Calculated properties

Q: What does PBEsol give for hexagonal molybdenum monophosphide (ε<sub>biax</sub> = -1% in the (0001) plane)?
A: The cell volume per atom is 14.0 Å^3/atom.
As measured, unstrained MoP (P-6m2) has a volume of 14.35 Å³/atom (diffraction).

Task: estimate the LDA result for Ge3Si (P-6m2) (+2% uniaxial strain along [0001]).
Answer: cell volume per atom 21.5 Å^3/atom

Q: What does PET-OMat-S (machine-learned potential) give for Ni2In-type Mn<sub>2</sub>Sn (+0.5% [1-100] uniaxial strain)?
A: The cell volume per atom is 16.1 Å^3/atom.
Experiment gives unstrained Mn2Sn (P63/mmc) a volume of 15.23 Å³/atom (diffraction).

Task: estimate the CHGNet 0.3.0 (machine-learned potential) result for ordered Mg<sub>0.5</sub>Zn<sub>0.5</sub>Cu<sub>3</sub> (P4/mmm) (ε<sub>biax</sub> = +0.8% in the (110) plane).
Answer: cell volume per atom 12.9 Å^3/atom

Q: What does PBEsol give for Ba2FeSnO6 (P4/mmm) (-2.25% uniaxial strain along [001])?
A: The cell volume per atom is 13.0 Å^3/atom.

Q: What does MACE-MPA-0 (machine-learned potential) give for ScMn4Al8 (I4/mmm) (+0.5% uniaxial strain along [100])?
A: The cell volume per atom is 14.7 Å^3/atom.
When unstrained ScMn4Al8 (I4/mmm) is measured, the volume is 14.99 Å³/atom (diffraction).

Task: estimate the LAK result for In2Ga2SeTe3 (Fmm2) (at 6 GPa).
Answer: cell volume per atom 27.4 Å^3/atom

Task: estimate the GFN1-xTB (tight binding) result for InGa<sub>5</sub>As<sub>6</sub> (R3).
Answer: cell volume per atom 24.2 Å^3/atom

Q: What does PBE give for alpha-tungsten monocarbide (ε<sub>biax</sub> = -1.5% in the (0001) plane)?
A: The cell volume per atom is 10.3 Å^3/atom.
In the lab, unstrained WC (P-6m2) shows a volume of 10.38 Å³/atom (diffraction).

Task: estimate the PBE+U result for Gd<sub>3</sub>MnB<sub>5</sub>Si<sub>2</sub> (Cmcm).
Answer: cell volume per atom 13.8 Å^3/atom

Task: estimate the PBEsol result for MnFeTe<sub>2</sub> (P-3m1) (ε<sub>biax</sub> = -1% in the (0001) plane).
Answer: cell volume per atom 18.5 Å^3/atom

Q: What does PBE give for InGaNSb (Pmm2)?
A: The cell volume per atom is 21.8 Å^3/atom.

Q: What does PET-OMAD-S (machine-learned potential) give for Sr<sub>2</sub>NbTiO<sub>6</sub> (P4/mmm) (ε<sub>biax</sub> = +3% in the (110) plane)?
A: The cell volume per atom is 12.9 Å^3/atom.

Q: What does r2SCAN+rVV10 give for boron nitride (Fmm2)?
A: The cell volume per atom is 8.9 Å^3/atom.
Experimentally, BN (F-43m) has a volume of 5.91 Å³/atom (diffraction).

Task: estimate the PW91 result for Ba<sub>3</sub>ZrTi<sub>2</sub>O<sub>9</sub> (Cmm2) (under an applied pressure of 5 GPa).
Answer: cell volume per atom 13.5 Å^3/atom

Task: estimate the PBEsol result for NaVO2 (C2/m).
Answer: cell volume per atom 10.0 Å^3/atom